{"compound": "rhombohedral Cr3Se8", "space_group": "R-3, no. 148", "system": "neutral Se on the Cr site (Se_Cr), calculated in a cell of 33 atoms", "method": "GGA-PBEsol", "mean density of states in a window of roughly ±0.4 eV centred on EF [states/eV per atom]": 0.298, "degree of spin polarisation around EF [%]": -38.14, "net spin magnetic moment per cell [μ_B]": 20, "maximum local spin moment [μ_B]": 2.733}
{"compound": "PbCd5Se6", "space_group": "R3", "system": "S substituting for Se (site 2 of 4), 1 in 24", "method": "HSE06", "remark": "doubtful: it includes the strain energy of another functional's geometry", "energy of substitution [eV]": 0.1}
{"compound": "monoclinic Ge2Si(001) surface", "space_group": "P2/m, no. 10", "system": "H-capped slab of thickness 9.7 Å", "method": "GGA-PBEsol", "excess energy per unit surface area vs. the bulk and free H2 molecules [J/m²]": 0.300}
{"compound": "hexagonal Co4Ni3", "space_group": "P63/m, no. 176", "method": "HSE06", "remark": "doubtful: it includes the strain energy of another functional's geometry", "enthalpy of formation [eV atom⁻¹]": -0.1}
{"compound": "monoclinic SrScCuTe3(010) surface", "space_group": "P21/m, no. 11", "system": "film thickness 10.5 Å", "method": "HSEsol", "remark": "doubtful: it includes the strain energy of another functional's geometry", "specific surface energy [J/m²]": 0.6}
{"compound": "Sc3AgIn2", "space_group": "P-3m1", "method": "HSE12s", "mean density of states in a window of roughly ±0.4 eV centred on EF [states/eV per atom]": 0.548}
{"compound": "hexagonal Au5Ag(10-10) surface", "space_group": "P-62m, no. 189", "system": "film thickness 12.9 Å", "method": "r2SCAN+SOC", "remark": "doubtful", "mean density of states in a window of roughly ±0.2 eV centred on EF [states/eV per atom]": 0.264}
{"compound": "tetragonal Sc2Rh5P2", "space_group": "P4/mmm, no. 123", "system": "neutral P on the Rh site (P_Rh) (14-fold site), 36-atom cell, chemical potentials of the pure elements", "method": "r²SCAN", "defect formation enthalpy ΔHf [eV]": -0.2}
{"compound": "IrCo2Ni", "space_group": "P-6m2", "system": "(11-20) surface, 6.5 Å film", "method": "HSE03", "mean density of states in a window of roughly ±0.2 eV centred on EF [states/eV per atom]": 0.293, "degree of spin polarisation around EF [%]": 10.09, "maximum local spin moment [μ_B]": 2.283}
{"compound": "hexagonal FeCoSi", "space_group": "P-62m, no. 189", "method": "PET-OMat-S (machine-learned potential)", "average volume per atom [A^3/atom]": 11}
{"compound": "tetragonal Ir3Co5", "space_group": "I4/mmm, no. 139", "system": "neutral Ir on the Co site (Ir_Co) (next to 6 Co and 6 Ir), supercell of 32 atoms, under iridium-rich conditions", "method": "r²SCAN", "defect formation enthalpy ΔHf [eV]": 0.2}
{"compound": "cubic inverse perovskite Ca3GeO", "system": "Cu substituting for Ca (Cu_Ca), 1 out of 21", "expt.": "Ca3GeO (Imma): optical gap = 0.8 eV (from a Tauc plot for a direct gap, at room temperature, by diffuse reflectance, on a pressed powder)", "method": "r²SCAN", "calculated widest DOS gap near the Fermi level EF [eV]": 0.200, "calculated ε(lowest unoccupied) − ε(highest occupied) [eV]": 0.000}
{"compound": "tetragonal Ca5Mg4Y(101) surface", "space_group": "P4/mmm, no. 123", "system": "film thickness 11.4 Å", "method": "HSE06", "mean density of states in a window of roughly ±0.2 eV centred on EF [states/eV per atom]": 0.864}
{"compound": "BiAsSe", "space_group": "C2/m", "method": "rev-vdW-DF2", "average volume per atom [A^3/atom]": 28}
{"compound": "monoclinic In5P2As2Sb(010) surface", "space_group": "Cm, no. 8", "system": "film thickness 6.5 Å", "method": "GGA-PBEsol", "E_vac − E_CBM [eV]": 4.6}
{"compound": "Al2Ti2GeO9", "space_group": "C2/m", "method": "HSE06", "calculated widest DOS gap near the Fermi level EF [eV]": 3.921, "calculated ε(lowest unoccupied) − ε(highest occupied) [eV]": 3.921}
{"compound": "AgCd2GaSe4", "space_group": "Cm", "system": "(010) surface, 4.2 Å film", "method": "HSE03", "VBM depth below vacuum [eV]": 6.1}
{"compound": "CoPt4Ni3Si8", "space_group": "Pm", "method": "PBEsol+DMFT", "maximum long-time d-shell magnetic moment in the paramagnetic phase [μ_B]": 0.062, "largest instantaneous d-shell moment m_inst [μ_B]": 1.318}
{"compound": "ScCoTiSi2", "space_group": "C2/m", "system": "(010) surface, 5.8 Å film", "method": "HSE06", "remark": "doubtful: it includes the strain energy of another functional's geometry", "specific surface energy [J/m²]": 2.4}
{"compound": "tetragonal HfZrTi2N4(110) surface", "space_group": "P4mm, no. 99", "system": "film thickness 6.6 Å", "method": "GGA-PBEsol", "E_vac − EF [eV]": 2.5}
{"compound": "Mg5TiIr6", "system": "(001) film, about 13 Å thick ({110} on the underlying cubic axes), with Zn for the outermost Mg", "method": "GGA-PBEsol", "nearest-neighbor distance averaged over all atoms [angstrom]": 2.604, "separation of the outermost nuclei along the surface normal [angstrom]": 11.12, "distance from a substituted site to the nearest host atom in the film [angstrom]": 2.571}
{"compound": "rhombohedral Nb6C3N", "space_group": "R3, no. 146", "system": "neutral C monovacancy (V_C) (site 2 of 3), calculated in a cell of 40 atoms", "method": "HSE06", "mean density of states in a window of roughly ±0.4 eV centred on EF [states/eV per atom]": 0.335}
{"compound": "nickel monosilicide", "system": "(001) surface slab, approximately 11 Å thick, with Pt on the outermost Ni sites", "method": "LDA", "mean density of states in a window of roughly ±0.2 eV centred on EF [states/eV per atom]": 0.331}
{"compound": "NbMo5", "space_group": "C2/m", "system": "neutral Mo vacancy (site 3 of 3), 36-atom cell, Nb-rich", "method": "PET-MAD-S 1.6 (machine-learned potential)", "defect formation enthalpy ΔHf [eV]": 3.0}